Simulation summary

MS0 run on β-W-type Nb3In finished: density of states within about 0.2 eV of the Fermi energy = 1.441 states/eV per atom
hybrid DFT (HSE06) run on Cu1 Ru1 W2 (space group Cmmm) finished: density of states within about 0.2 eV of the Fermi energy = 0.401 states/eV per atom
hybrid DFT (HSE06) run on Lu2PdAg (space group P4/mmm), on the lattice of Y2PdAg finished: density of states within about 0.2 eV of the Fermi energy = 0.465 states/eV per atom
optB88-vdW run on Hf5 Ni1 (space group P4/mmm), cell parameters taken from Hf5Pd finished: density of states within about 0.2 eV of the Fermi energy = 1.085 states/eV per atom
DFT (r2SCAN) run on Al1 Ba1 Ga2 Zn2 (space group P-3m1), cell parameters taken from BaMgZn2Ga2 finished: density of states within about 0.2 eV of the Fermi energy = 0.453 states/eV per atom, direction-averaged Drude plasma frequency = 5.633 eV, intraband plasma energy for polarisation parallel to the basal plane = 6.454 eV, Drude plasma energy ħω_p along the c axis = 3.447 eV, orientation-averaged ρλ product = 13.60 10⁻¹⁶ Ω m², ρ0λ within the basal plane = 10.77 10⁻¹⁶ Ω m²
PBEsol+SOC run on hcp Co (space group P63/mmc), -2% uniaxial strain along [1-100] finished: density of states within about 0.2 eV of the Fermi energy = 0.871 states/eV per atom, largest atomic spin magnetic moment = 1.570 Bohr magnetons, highest atom-resolved orbital moment mL in absolute value = 0.069 Bohr magnetons [measured: unstrained Co (P63/mmc): ordered moment 1.71 μB (powder, for Co)]
BLYP run on tetragonal diplatinum silicide, +1.2% biaxial strain parallel to (100) finished: density of states within about 0.2 eV of the Fermi energy = 0.254 states/eV per atom, ⟨vF⟩ = 10.74 10⁵ m/s, E(ε) − E(0) = 1.714 meV/atom, average of the two in-plane principal stresses (tension taken as positive) = 1.252 GPa
hybrid DFT (HSE06) run on Co1 Ni4 Zr1 (space group F-43m), P = 2.5 GPa finished: density of states within about 0.2 eV of the Fermi energy = 0.360 states/eV per atom, spin polarisation in the vicinity of the Fermi level = -27.34 %, largest atomic spin magnetic moment = 1.916 Bohr magnetons
r2SCAN+SOC run on OsB (space group Immm) finished: density of states within about 0.2 eV of the Fermi energy = 0.226 states/eV per atom, ⟨vF⟩ = 7.829 10⁵ m/s
DFT (r2SCAN) run on C1 N2 Ru3 (space group Amm2) finished: density of states within about 0.2 eV of the Fermi energy = 0.587 states/eV per atom
DFT (r2SCAN) run on Ti6PtPd (space group Pm-3) finished: density of states within about 0.2 eV of the Fermi energy = 1.220 states/eV per atom
AM05 run on V5 W4 (space group P-3m1) finished: density of states within about 0.2 eV of the Fermi energy = 0.959 states/eV per atom
hybrid DFT (HSE06) run on Cu4 Ga1 Y1 (space group Cmmm) finished: density of states within about 0.2 eV of the Fermi energy = 0.387 states/eV per atom
HSE06+D3(BJ) run on Hf1 S2 Sn1 Te2 (space group P3m1), +3% uniaxial deformation along [11-20], cell otherwise fixed finished: density of states within about 0.2 eV of the Fermi energy = 0.084 states/eV per atom, E(ε) − E(0) = 6.204 meV/atom, tension-positive uniaxial stress = 2.745 GPa
hybrid DFT (HSE06) run on SrRhGeSi2 (space group I4mm) finished: density of states within about 0.2 eV of the Fermi energy = 0.302 states/eV per atom
DFT-LDA run on Ir1 Pt2 Ti1 (space group P4/mmm) finished: density of states within about 0.2 eV of the Fermi energy = 0.549 states/eV per atom, ⟨vF⟩ = 4.201 10⁵ m/s
DFT (PBEsol) run on Cu1 Mg1 O2 (space group Cmme), +3% strain applied along the [010] axis finished: density of states within about 0.2 eV of the Fermi energy = 0.260 states/eV per atom, E(ε) − E(0) = 5.114 meV/atom, tension-positive uniaxial stress = 5.503 GPa
optB88-vdW run on Ru3 V1 (space group Pm-3m) finished: density of states within about 0.2 eV of the Fermi energy = 1.214 states/eV per atom, ⟨vF⟩ = 4.335 10⁵ m/s
hybrid DFT (HSE06) run on Lu3 Sb2 Se2 Y1 (space group Cm) finished: density of states within about 0.2 eV of the Fermi energy = 0.336 states/eV per atom
DFT (r2SCAN) run on MgYPd2 (space group P4/mmm) finished: density of states within about 0.2 eV of the Fermi energy = 0.372 states/eV per atom, ⟨vF⟩ = 7.301 10⁵ m/s, direction-averaged Drude plasma frequency = 5.798 eV, intraband plasma energy for polarisation parallel to the basal plane = 5.611 eV, Drude plasma energy ħω_p along the c axis = 6.156 eV, orientation-averaged ρλ product = 12.44 10⁻¹⁶ Ω m²
WC run on TaNbAu3 (space group Cmcm) finished: density of states within about 0.2 eV of the Fermi energy = 0.664 states/eV per atom
WC run on Ir1 Nb1 W2 (space group P42/mmc), cell parameters taken from Ta2NbIr finished: density of states within about 0.2 eV of the Fermi energy = 1.243 states/eV per atom
DFT (PBEsol) run on Ge3 Pb1 (space group P-4m2), cell parameters taken from SnGe3 finished: density of states within about 0.2 eV of the Fermi energy = 0.098 states/eV per atom
TM run on dihafnium silicide (Hf2Si) (space group I4/mcm), -2% strain applied along the [110] axis finished: density of states within about 0.2 eV of the Fermi energy = 0.411 states/eV per atom, E(ε) − E(0) = 6.056 meV/atom, tension-positive uniaxial stress = -5.239 GPa
optB88-vdW run on Re4 Sc1 Ti1 (space group F-43m), cell parameters taken from ScTiMn4 finished: density of states within about 0.2 eV of the Fermi energy = 0.817 states/eV per atom
DFT-LDA run on N3 Nb1 Ta1 V1 (space group Amm2) finished: density of states within about 0.2 eV of the Fermi energy = 0.152 states/eV per atom
optB86b-vdW run on Ba1 Cu2 Ni1 (space group R-3m) finished: density of states within about 0.2 eV of the Fermi energy = 0.556 states/eV per atom, ⟨vF⟩ = 4.464 10⁵ m/s
DFT-LDA run on Ag1 Ga1 Sc1 (space group P-6m2), +0.75% strain applied along the [1-100] axis finished: density of states within about 0.2 eV of the Fermi energy = 0.718 states/eV per atom, ⟨vF⟩ = 4.316 10⁵ m/s, E(ε) − E(0) = 0.528 meV/atom, tension-positive uniaxial stress = 1.270 GPa
MS-PBEl run on W3Ir5 (space group Amm2) finished: density of states within about 0.2 eV of the Fermi energy = 0.526 states/eV per atom
DFT (r2SCAN) run on C1 Si7 Sn2 (space group R3m), +1.5% biaxial strain in (0001), no Poisson relaxation finished: density of states within about 0.2 eV of the Fermi energy = 0.063 states/eV per atom, E(ε) − E(0) = 5.959 meV/atom, average of the two in-plane principal stresses (tension taken as positive) = 3.053 GPa
OFR2 run on Cd1 Ga1 Zr4 (space group I422), +2% strain applied along the [110] axis finished: density of states within about 0.2 eV of the Fermi energy = 1.037 states/eV per atom
OFR2 run on Ba2 Cu1 Ge6 Pt1 (space group Amm2) finished: density of states within about 0.2 eV of the Fermi energy = 0.326 states/eV per atom